Calculated properties

- hexagonal Mn1 Te1 (space group P6$_{3}$/mmc), [0001], [1$\bar{1}$00] shear strain component = +1.5%: rSCAN maximum atom-resolved spin moment 4.013 μB; vs observed: unstrained Mn1 Te1 (P63/mmc): ordered moment 4.35 μB (single crystal, for Mn, single-crystal neutron diffraction at 90 K)
- tetragonal Co2 Mn1 Ni2 Pt3 (space group P4mm): DFT (PBEsol) (remark: doubtful) maximum atom-resolved spin moment 2.194 μB
- monoclinic Cr1 Mo1 Si2 (space group P2$_{1}$), -2.4% (001) biaxial strain: DFT (PBEsol) (remark: doubtful) maximum atom-resolved spin moment 0.000 μB
- BaCrB3O7 (space group Cmme): PBE+U maximum atom-resolved spin moment 2.950 μB
- cubic Cs1 H3 Mo1 (space group Pm$\bar{3}$m): DFT (PBE) maximum atom-resolved spin moment 2.672 μB
- LiFeP2O7 (space group P21), -3% uniaxial strain along [001]: DFT (PBEsol) (remark: not the ground state) maximum atom-resolved spin moment 3.988 μB; vs observed: unstrained LiFeP2O7 (P21): ordered moment 4.6 μB (for Fe, at 1.5 K)
- orthorhombic Mn2 O15 Pb5 Ti3 (space group Pmm2): PBE+U maximum atom-resolved spin moment 3.240 μB
- rhombohedral Fe1 La2 O6 Sc1 (space group R$\bar{3}$), under 5 GPa: mBJ maximum atom-resolved spin moment 0.898 μB
- rhombohedral Li2 O6 Os1 Ta1 (space group R3): DFT (PBEsol) (remark: doubtful) maximum atom-resolved spin moment 1.380 μB
- orthorhombic Fe1 O8 V2 Zn2 (space group Cmce): r2SCAN meta-GGA maximum atom-resolved spin moment 3.630 μB
- triclinic Mn1 Na1 O2 (space group P$\bar{1}$), -1% (001) biaxial strain: DFT (PBE) maximum atom-resolved spin moment 3.761 μB; vs observed: unstrained Mn1 Na1 O2 (P-1): ordered moment 2.92 μB (for Mn, neutron powder diffraction)
- NaLiMn4S8 (space group F-43m), -1% biaxial strain in the (110) plane: DFT (PBEsol) maximum atom-resolved spin moment 2.514 μB, strain energy per atom 0.918 meV/atom, mean in-plane normal stress in the tension-positive convention -0.806 GPa
- orthorhombic O8 Ti3 V1 (space group Cmmm), -2.4% (100) biaxial strain: DFT (PBEsol) maximum atom-resolved spin moment 0.794 μB, strain energy per atom 24.34 meV/atom, mean in-plane normal stress in the tension-positive convention -16.40 GPa
- ilmenite-type MnSnO$_{3}$, [11$\bar{2}$0], [0001] shear strain component = +0.75%: r2SCAN meta-GGA (remark: not the ground state) maximum atom-resolved spin moment 4.529 μB
- rhombohedral Ba3 O6 Pt1 V1 (space group R$\bar{3}$c): PBE+U maximum atom-resolved spin moment 2.580 μB
- AlBiFe₂O₆ (space group R3, no. 146), in the TiBiFe₂O₆ lattice: PBE+U maximum atom-resolved spin moment 4.128 μB